Calculated properties

At the HSE06@PBE level, GeSi₂O₆ (C222, orthorhombic) (biaxial ε_∥ = +0.8%, (010) plane) shows a calculated band gap E_g of 6.32 eV.

In experiments on unstrained MoSi2 (I4/mmm), the volume is 13.42 Å³/atom (diffraction). According to DFT (PBE), tetragonal molybdenum disilicide (biaxial ε_∥ = -2%, (110) plane) has a mean atomic volume of 13.1 Å³/atom.

At the DFT (PBEsol) level, PtCoSi (F4̄3m, cubic) shows a K_0 of 222 GPa.

According to MACE-MPA-0 (machine-learned potential), MnCoNiGe (F4̄3m, cubic) has a formation enthalpy of -0.23 eV/atom.

At the r2SCAN meta-GGA level, NaCo₂F₇ (C2/c, monoclinic) shows a net magnetization of 0.00 μB/atom.

According to DFT (PBE), Tl₂Y₂S₃O (Pm, monoclinic) (biaxial ε_∥ = -1%, (001) plane) has a calculated minimum vertical band gap of 1.868 eV.

According to HSE06@PBE, Mg₂CdHgTe₄ (Cm, monoclinic) (biaxial ε_∥ = +0.75%, (001) plane) has a calculated minimum vertical band gap of 1.735 eV.

At the DFT (PBE) level, cubic potassium cadmium fluoride shows a lowest zone-centre optic mode frequency (negative when imaginary) of -34.05 1/cm and a one-third of the trace of the high-frequency dielectric tensor of 2.288.

According to WC, MgZnSe₂ (R3̄m, rhombohedral) (remark: doubtful: the gap is so narrow that the bands may be inverted) has an electron effective mass of 0.21 mₑ.

At the DFT (PBEsol) level, RuSbS (P2₁/c, monoclinic) (+0.75% uniaxial deformation along [010]) shows a reciprocal of the direction-averaged inverse hole effective mass of 0.596 mₑ, a total energy per atom referenced to zero strain of 0.862 meV atom⁻¹ and a uniaxial stress (+ tensile, − compressive) of 2.138 GPa.

At the RPBE level, FeSi (iron monosilicide) (P2₁3, cubic) (constrained to the RuSi lattice) shows a density of electronic states g(E) within roughly 0.2 eV on either side of the Fermi level of 0.893 states/eV per atom, a degree of spin polarisation around E_F of -75.64 % and a largest on-site spin moment of 1.217 μ_B.

According to PET-MAD-S 1.6 (machine-learned potential), NbW₂ (Fmmm, orthorhombic) has a mean atomic volume of 16.6 Å³/atom.